DFT results

Crystal & Space group & Theory & Remark & Result & measured \\
\hline
monoclinic magnesium tungsten oxide & - & DFT-HSE06 & the highest polar mode's & TO phonon wavenumber at the Brillouin zone centre 896 1/cm & - \\
Heusler Rh₂MnSn & Fm3̄m, cubic & vdW-DF-cx & in its own antiferromagnetic order & magnetic moment per atom 0.00 μB per atom & saturation moment per atom = 0.775 μB (L21, spontaneous magnetisation at 4.2 or 5 K) \\
lacunar spinel GaV₄Se₈ & F4̄3m, cubic & LAK & - & magnetic moment per atom 0.39 μB per atom & GaV4Se8 (rhombohedral distorted lacunar spinel, R3m): saturation moment per atom = 0.06538 μB (1.8 K, SQUID magnetometry) \\
distorted rutile molybdenum dioxide & - & HSE06+D3 & - & volume per atom 10.7 Å³/atom & volume = 10.96 Å³/atom (diffraction) \\
KBOC & R3m, rhombohedral & HSEsol & - & volume per atom 12.8 Å³/atom & volume = 12.99 Å³/atom (296 K, diffraction) \\
Dy₄GaSbS₉ & Aea2, orthorhombic & DFT (LDA) & - & ΔHf -1.65 eV atom⁻¹ & - \\
PdPb2 & I4/mcm & optB88-vdW & - & longitudinal velocity of sound 2.75 km/s; transverse speed of sound 1.17 km/s; Debye temperature 135 K & Debye temperature = 147 K (single crystal, calorimetric, normal-state low-temperature specific heat) \\
zinc-blende mercuric telluride & - & vdW-DF3-opt2 & - & second-order elastic constant C33 47.1 GPa; second-order elastic constant C44 18.1 GPa; second-order elastic constant C66 18.1 GPa & C44 = 22.2 GPa \\
Fe2GeO4 & Fd-3m & vdW-DF3-opt2 & - & lattice parameter a 8.388 Å & a = 8.411 Å (spinel, normal spinel) \\
hexagonal dinickel phosphide & - & r2SCAN+D4 & - & volume per atom 10.8 Å³/atom & volume = 11.17 Å³/atom (diffraction) \\
C15 ZrCo₂ & Fd3̄m, cubic & r2SCAN0 & - & spin moment of zirconium 0.76 μB; spin moment of cobalt 2.14 μB & - \\
α-sodium trioxovanadate(V) & C2/c, monoclinic & HSEsol & - & computed lowest direct bandgap 5.06 eV & band gap = 3.1 eV (powder, 295 K, diffuse reflectance) \\
fluorite cerium dioxide & - & PBE0 & - & lattice parameter a 5.396 Å & a = 5.411 Å (fluorite, powder, after six TPR/OSC redox cycles, XRD) \\
orthorhombic TiPd martensite & - & DFT (LDA) & - & lattice parameter a 4.483 Å; unit-cell parameter b 2.724 Å; c-axis lattice parameter 4.798 Å & a = 4.56 Å (powder, X-ray diffraction, on the paper's own axes) \\
cubic lithium iodide & - & r2SCANh & - & computed band gap 5.57 eV & band gap = 6.1 eV (rock salt, mostly low-temperature values) \\
CrSb2 & Pnnm & optB88-vdW & - & lattice parameter a 6.037 Å; unit-cell parameter b 6.916 Å; c-axis lattice parameter 3.340 Å & a = 6.025, b = 6.871 Å (marcasite, X-ray diffraction, on the paper's own axes) \\